PET-OMAD-S+D3(BJ) (machine-learned potential) predicts that the (010) surface of InGa3N4 [Cm] (6.5 Å film) has a surface energy of 1.97 J/m2.

PBEsol predicts that a (001)-oriented FeRbS2 surface [C2/c, no. 15] (film 9.5 angstroms in thickness) has an electron affinity of 4.39 eV.

PBE0+D3(BJ)-ATM gives a (11-20)-oriented Zn2SeS surface [P3m1, no. 156] (film 9.7 angstroms in thickness) an ionization energy of 6.84 eV.

PBEsol gives a slab cut parallel to the (001) plane of HfSi (about 8 Å thick, with platinum in place of the outermost hafnium) a density of states within about 0.2 eV of the Fermi level of 0.714 states/eV per atom.

PET-OMat-S+D3(BJ) (machine-learned potential) gives Te substituting for Cl in orthorhombic CaCl2 [Pnnm] (1 in 16) a substitution energy of 3.91 eV.

PBE predicts that the (0001) surface of hcp Fe [P63/mmc] (5.7 Å film) (remark: doubtful) has a work function of 5.08 eV. In experiments on Fe (Im-3m), the work function is 4.48 eV (thermionic emission).

LDA gives a sheet of Bi2S3 [R-3m] (3 layers) an ionization energy of 6.31 eV.

LDA gives Mo4S3Te5 [Pm] a density of states within about 0.4 eV of the Fermi level of 0.383 states/eV per atom.

TPSS gives NbTaLa2O8 [P2, no. 3] a computed band gap of 3.59 eV.

HSE06 gives a (11-20)-oriented Al3GaInAs5 surface [R3m, no. 160] (film 8.2 angstroms in thickness) a computed band gap of 1.76 eV.

mBJ predicts that GeBi2Te4 [I-4m2, no. 119] has a computed band gap of 0.00 eV. Experiment gives GeBi2Te4 (alloy, R-3m) a band gap of 0.18 eV (10 K, photon-energy-dependent ARPES).

WC gives a (110)-oriented NiPtSi2 surface [P4mm, no. 99] (film 4.6 angstroms in thickness) a work function of 4.88 eV.

PBE predicts that the (001) surface of B20 MnSi [P213] (9.0 Å film) has a density of states within about 0.2 eV of the Fermi level of 0.554 states/eV per atom, a spin polarisation near the Fermi level of -35.10 % and a largest spin moment on one atom of 2.668 μB.

LDA gives a (100)-oriented MoWN2 surface [Imm2, no. 44] (film 8.5 angstroms in thickness) (remark: doubtful: it includes the strain energy of another functional's geometry) a surface energy of 2.36 J/m2.

PBEsol predicts that Fe2Co4Ni [C2/m] has a shortest distance between two atoms of 2.435 Å.

SevenNet-0 (machine-learned potential) predicts that Al4CuIr [I422, no. 97] has a volume of 15.4 Å³/atom.

PBE gives a (001)-oriented alpha-PbO2-type SnO2 surface [Pbcn, no. 60] (film 5.3 angstroms in thickness) a surface energy of 1.22 J/m2.

PBE predicts that a (11-20)-oriented Sn2GeSi surface [P3m1, no. 156] (slab thickness 4.3 Å, H-passivated) has a surface energy relative to the bulk and H2 molecules of 0.194 J/m².

rev-vdW-DF2 gives an As-for-Se substitution (As_Se) (next to 3 Hf) in TaHfSe4 [P-3m1, no. 164] (1 out of 16) a density of states within about 0.4 eV of the Fermi level of 0.384 states/eV per atom.

TPSS gives neutral antisite Te on the S sublattice (Te_S) (site 1 of 2) in Ge2STe [Cm, no. 8] (supercell size: 32 atoms, reference: pure elements) (remark: doubtful: it includes the strain energy of another functional's geometry) a formation energy of 0.72 eV.

SevenNet-0 (machine-learned potential) gives an Y-for-Hf substitution (Y_Hf) in Hf3GeO8 [P-43m, no. 215] (1 out of 6) a substitution energy of 2.18 eV.

PBE+D4 predicts that a (0001)-oriented AlGaO3 surface [R-3, no. 148] (film 4.5 angstroms in thickness) has an ionization energy of 6.02 eV.

PBE+D3(BJ) gives a freestanding sheet of AlBN2 a mean in-plane Young's modulus of the sheet of 149.9 N/m.

vdW-DF2 predicts that a Co-for-Ni substitution (Co_Ni) (site 2 of 3) in Ni8PtMn3 [P4/mmm, no. 123] (6.25% Co substitution) has a density of states within about 0.4 eV of the Fermi level of 0.985 states/eV per atom, a spin polarisation near the Fermi level of -8.51 %, a net spin moment of the cell of 30.66 μB and a largest spin moment on one atom of 3.311 μB.